Calculated properties

Calculations on AlBAs2 (P-4m2, No. 115) with PBE+D3(BJ) yield a volume of 18.1 Å³/atom.
With PBE+U, we obtain for vaterite-type gadolinium orthoborate (C2/c, No. 15) a net moment of 1.40 μB/atom. Experiment gives GdBO3 (C2/c) a saturation moment per atom of 1.32 μB (powder, 2 K, magnetisation saturated in 9 T).
With LDA+U, we obtain for CdVO3 (Cmcm, No. 63) (input structure: Cmcm, No. 63) a volume of 15.6 Å³/atom. When CdVO3 (Pnma) is measured, the volume is 13.39 Å³/atom (diffraction).
With DFT (LDA), we obtain for ordered In0.5Ga0.5Se0.5Te0.5 (R3m, No. 160) (+3% (0001) biaxial strain) (remark: without LO-TO splitting) a top optical phonon of 248 cm-1.
Calculations on CsCl-type potassium bromide with DFT-PBEsol yield a mean electron mass of 0.32 m_e. Experimentally, KBr (phase not stated) has an electron mass of 0.7 m_e (polaron mass, at 5 K or lower, cyclotron resonance).
With DFT-PBEsol, we obtain for rhombohedral rubidium germanium triiodide (-1.5% (10-10) biaxial strain) a mean in-plane stress, positive in tension of -0.542 GPa.
Calculations on LaPb2TaO6 (Pmm2) with DFT-PBE yield a volume of 18.1 Å³/atom.
With DFT-PBE, we obtain for ordered Na0.5Rb0.5Au (Fm-3m, No. 225) a density of 6.870 g/cm³, a mean distance to the nearest neighbour of 3.404 Å, a lattice constant a of 7.861 Å and a mean distance from the Na site to its 8 nearest neighbours of 3.404 Å.